Computed values

| crystal | symmetry | case | measured | theory | result |
|---|---|---|---|---|---|
| PdFeB2 | I-4m2 | - | - | GGA-PBEsol | density 8.545 g/cm^3; mean nearest-neighbor separation 1.987 Å; cell length a 3.042 Å; cell length c 15.44 Å; mean distance between the palladium site and the 7 closest atoms 2.334 Å |
| pyrite IrO2 | - | - | IrO2 (tetragonal, P42/mnm): density 11.7 g/cm³ (298 K) | DFT-LDA | density 13.24 g/cm^3; mean nearest-neighbor separation 1.975 Å; cell length a 4.827 Å; mean distance between the iridium site and the 6 closest atoms 1.975 Å |
| SnSi3 | R3m | - | - | GGA-PBEsol | density 3.613 g/cm^3; mean nearest-neighbor separation 2.411 Å; cell length a 4.034 Å; cell length c 19.86 Å; mean distance between the tin site and the 4 closest atoms 2.543 Å |
| Fe6AgSn4 | R-3m | - | - | GGA-PBEsol | density 9.038 g/cm^3; mean nearest-neighbor separation 2.543 Å; cell length a 5.321 Å; cell length c 20.63 Å; mean distance between the silver site and the 2 closest atoms 2.612 Å |
| Cd2SeTe | R3m | - | - | GGA-PBE | density 5.418 g/cm^3; mean nearest-neighbor separation 2.734 Å; cell length a 4.538 Å; cell length c 22.24 Å; mean distance between the cadmium site and the 4 closest atoms 2.781 Å |
| ZnCdSe2 | P-4m2 | - | - | GGA-PBE | density 5.235 g/cm^3; mean nearest-neighbor separation 2.548 Å; cell length a 4.204 Å; cell length c 6.027 Å; mean distance between the selenium site and the 4 closest atoms 2.589 Å |
| Ta2SiGe3 | Amm2 | - | - | GGA-PBE | density 10.48 g/cm^3; mean nearest-neighbor separation 2.753 Å; cell length a 4.773 Å; lattice parameter b 4.770 Å; cell length c 8.458 Å; mean distance between the tantalum site and the 10 closest atoms 2.777 Å |
| In2PN | P-4m2 | - | - | GGA-PBE | density 5.471 g/cm^3; mean nearest-neighbor separation 2.326 Å; cell length a 3.895 Å; cell length c 5.494 Å; mean distance between the indium site and the 4 closest atoms 2.390 Å |
| Ta2Se5 | I4/mmm | - | - | GGA-PBE | density 4.491 g/cm^3; mean nearest-neighbor separation 2.453 Å; cell length a 6.845 Å; cell length c 11.95 Å; mean distance between the selenium site and the 2 closest atoms 2.472 Å |
| Pb2CGe | Cm | - | - | r2SCAN meta-GGA | density 8.361 g/cm^3; mean nearest-neighbor separation 2.426 Å; cell length a 13.59 Å; lattice parameter b 4.060 Å; cell length c 7.286 Å; β (conventional cell) 99.49 ° |
| zinc-blende CdTe | F-43m | -0.75% biaxial strain in the (001) plane | unstrained CdTe (F-43m): density 5.85 g/cm³ (300 K) | r2SCAN meta-GGA | density 5.680 g/cm^3; mean nearest-neighbor separation 2.835 Å; shortest Te nearest-neighbour distance 2.835 Å; first-shell Te bond distance (max.) 2.835 Å; perpendicular strain ε_⊥ along the (001) normal 0.998 % |
| GaIn3Se4 | Cmmm | - | - | GGA-PBEsol | density 6.430 g/cm^3; mean nearest-neighbor separation 2.860 Å; cell length a 8.137 Å; lattice parameter b 11.51 Å; cell length c 4.027 Å; mean distance between the selenium site and the 6 closest atoms 2.867 Å |
| Sn2Ba3O7 | I4/mmm | - | a = 4.129, c = 21.46 Å (powder) | GGA-PBEsol | density 6.850 g/cm^3; mean nearest-neighbor separation 2.232 Å; cell length a 4.147 Å; cell length c 21.47 Å; mean distance between the tin site and the 6 closest atoms 2.072 Å |
| Au4BaP2 | R-3m | - | - | GGA-PBE | density 10.90 g/cm^3; mean nearest-neighbor separation 2.674 Å; cell length a 4.510 Å; cell length c 25.62 Å; mean distance between the phosphorus site and the 4 closest atoms 2.587 Å |
| PbBaAsBr | Pmm2 | - | - | GGA-PBE | density 4.318 g/cm^3; mean nearest-neighbor separation 2.982 Å; cell length a 4.455 Å; lattice parameter b 5.481 Å; cell length c 7.865 Å; mean distance between the bromine site and the 4 closest atoms 3.345 Å |
| Zn2SSe | P3m1 | - | - | GGA-PBE | density 4.587 g/cm^3; mean nearest-neighbor separation 2.396 Å; cell length a 3.948 Å; cell length c 25.93 Å; mean distance between the zinc site and the 4 closest atoms 2.423 Å |
| Ag4CaAs2 | R-3m | - | - | GGA-PBE | density 7.271 g/cm^3; mean nearest-neighbor separation 2.764 Å; cell length a 4.587 Å; cell length c 23.37 Å; mean distance between the arsenic site and the 10 closest atoms 2.967 Å |
| NaCl-type VO | - | - | density 5.5 g/cm³, a = 4.093 Å (rock-salt) | DFT-LDA | density 6.492 g/cm^3; mean nearest-neighbor separation 2.046 Å; cell length a 4.091 Å; mean distance between the oxygen site and the 6 closest atoms 2.046 Å |
| BaCa2F6 | P-3m1 | P3m1 order with 17% unlike pairs | - | GGA-PBEsol | density 3.984 g/cm^3; mean nearest-neighbor separation 2.364 Å; cell length a 4.036 Å; cell length c 19.58 Å |
| CuCs2AsF6 | P4/mmm | - | - | GGA-PBEsol | density 4.902 g/cm^3; mean nearest-neighbor separation 2.252 Å; cell length a 4.212 Å; cell length c 9.895 Å; mean distance between the arsenic site and the 6 closest atoms 2.069 Å |
| Cu2NiIr | Pmm2 | - | - | GGA-PBE | density 12.56 g/cm^3; mean nearest-neighbor separation 2.565 Å; cell length a 2.601 Å; lattice parameter b 3.673 Å; cell length c 5.230 Å; mean distance between the iridium site and the 12 closest atoms 2.608 Å |
| CdHgSb | F-43m | - | - | GGA-PBEsol | density 9.068 g/cm^3; mean nearest-neighbor separation 2.957 Å; cell length a 6.829 Å; mean distance between the mercury site and the 8 closest atoms 2.957 Å |
| Al3Ga2InP6 | Pm | - | - | GGA-PBEsol | density 3.421 g/cm^3; mean nearest-neighbor separation 2.374 Å; cell length a 5.511 Å; lattice parameter b 3.907 Å; cell length c 11.75 Å; β (conventional cell) 90.02 ° |
| Cr3MoO8 | Pm | - | - | GGA-PBE | density 4.701 g/cm^3; mean nearest-neighbor separation 1.905 Å; cell length a 4.854 Å; lattice parameter b 2.921 Å; cell length c 9.467 Å; β (conventional cell) 90.97 ° |